Calculated properties

formula & space group & system & theory & remark & result & expt. \\
\hline
SrCu$_{2}$In$_{5}$ & C2/m & - & HSE06 & - & calculated band gap E$_{g}$ 0.00 eV & - \\
(11$\bar{2}$0)-oriented KHS surface & R3m & d$_{slab}$ = 4.9 Å & HISS & - & calculated band gap E$_{g}$ 4.60 eV & - \\
ordered Mg$_{0.25}$Cd$_{0.5}$Hg$_{0.25}$Se & I$\bar{4}$2m & point defect Sb$_{Hg}$, site fraction 1/5 & r²SCAN & doubtful: the k-mesh, or the interpolation on it, may be too coarse & ⟨d⟩ from the doped site to its 4 NNs 2.840 Å; relative change in volume per atom 1.377 % & - \\
(1 0 0)-oriented Nb$_{5}$W$_{2}$ surface & I4/mmm & d$_{slab}$ = 6.4 Å & r2SCAN+SOC & - & DOS within ~0.2 eV of E$_{F}$ 1.090 states/eV per atom & - \\
YCo2BGe & - & (100) film, about 7 Å thick (on the ordered crystal's own axes) & BLYP & - & electron work function 3.11 eV & - \\
(11$\bar{2}$0)-oriented ordered AlAs$_{0.4}$Sb$_{0.6}$ surface & R3m & d$_{slab}$ = 8.4 Å & HSE06 & - & specific surface energy 0.61 J/m² & - \\
Zr$_{7}$TaC$_{4}$N$_{4}$ & Pm & point defect Hf$_{Zr}$ (site 5 of 7), 7.14% Hf doping & BEEF-vdW & - & DOS within ~0.4 eV of E$_{F}$ 0.318 states/eV per atom & - \\
(11$\bar{2}$0)-oriented Pb$_{2}$SnSTe$_{2}$ surface & P3m1 & d$_{slab}$ = 6.6 Å & PBEsol & - & electron affinity 4.07 eV & - \\
(1 0 1)-oriented Sc$_{5}$PtIn$_{4}$ surface & P4/mmm & d$_{slab}$ = 9.6 Å & PBEsol & - & electron work function 3.57 eV & - \\
antiperovskite TlCa3N & - & Ca-site Pb, 1 in 24 & optB88-vdW & - & DOS within ~0.4 eV of E$_{F}$ 0.679 states/eV per atom & - \\
Na2Li3RuO4 & C2 & - & HSE06 & - & density 3.297 g cm⁻³; ⟨d$_{NN}$⟩ 1.989 Å; lattice constant a 4.990 Å; lattice parameter b 9.687 Å; c 4.982 Å; β (conventional cell) 104.2 deg & - \\
SrCa2Al & P4mm & (110) surface, 5.4 Å film & AM05 & - & electron work function 1.66 eV & - \\
Sr$_{2}$RuRhO$_{6}$ & R$\bar{3}$ & neutral point defect V$_{O}$, periodic cell with 30 atoms & r2SCAN50 & doubtful & calculated widest gap in the density of states around E$_{F}$ 4.710 eV; calculated gap between the highest occupied and lowest unoccupied levels 4.710 eV; M$_{tot}$ per cell 9 Bohr magnetons; maximum atom-resolved spin moment 2.877 Bohr magnetons & - \\
Zr$_{2}$GaSb$_{3}$ & P$\bar{4}$m2 & neutral point defect Ga$_{Zr}$, 24-atom simulation cell, with respect to the elemental phases & SCAN+rVV10 & doubtful: it includes the strain energy of another functional's geometry & defect formation energy 3.59 eV & - \\
PtSSe & P$\bar{3}$m1 & neutral point defect V$_{Pt}$, periodic cell with 24 atoms & r2SCAN+D3(BJ) & - & DOS within ~0.4 eV of E$_{F}$ 0.228 states/eV per atom & - \\
SrPbSe$_{2}$ & P4/mmm & point defect Bi$_{Pb}$, site fraction 1/8 & TASK & doubtful & M$_{tot}$ per cell 0.991 Bohr magnetons & - \\
ScNiAlN & P4/nmm & - & PET-OMat-S (machine-learned potential) & - & Hill shear modulus 59.10 GPa; VRH Young's modulus 155.1 GPa; C$_{11}$ 176.0 GPa; C$_{12}$ 121.7 GPa; C$_{13}$ 102.3 GPa; C$_{33}$ 237.6 GPa & - \\
ordered Pt$_{3}$Si$_{0.75}$Ge$_{0.25}$ & P$\bar{4}$2m & - & HSE12s & - & calculated band gap E$_{g}$ 0.00 eV & - \\
AgCN$_{4}$H$_{4}$ & P$\bar{1}$ & neutral point defect H$_{i}$, 40-atom simulation cell, with respect to the elemental phases & LDA & doubtful: it includes the strain energy of another functional's geometry & defect formation energy 0.78 eV & - \\
YAgAl & P-6m2 & (11-20) surface, 9.1 Å film & HSE06 & - & calculated band gap E$_{g}$ 0.00 eV & - \\
SrHg$_{2}$InSb & C2/m & - & LDA (VWN) & - & DOS within ~0.4 eV of E$_{F}$ 0.301 states/eV per atom & - \\
Ni6Ag2SnPb11 & Pm & - & PBEsol & - & average volume per atom 21.8 Å³ per atom & - \\
Ag3PSe4 & Pmn21 & Te substituting for P, 1 in 4 & PBEsol & - & substitution energy E$_{sub}$ 0.96 eV & - \\
tetragonal SiS2 & I-42d & - & r²SCAN & - & lattice constant a 5.545 Å; c 8.694 Å & a = 5.42, c = 8.718 Å (diffraction) \\